Simulation summary

Crystal  Space group  Functional  Calculated band gap [eV]  measured
β-CsCl  -  HSE06@PBE  6.28  CsCl (Pm-3m): band gap 8.3 eV
M-type LuTaO4  -  HSE06@PBE  6.04  -
trigonal ordered CuAl0.5Ga0.5O2  P-3m1, trigonal  PBE0  3.04  CuAl0.5Ga0.5O2 (alloy, R-3m): band gap 2.84 eV (optical absorption)
monoclinic IrPd3Si4  Pm, monoclinic  DFT (LDA)  0.00  -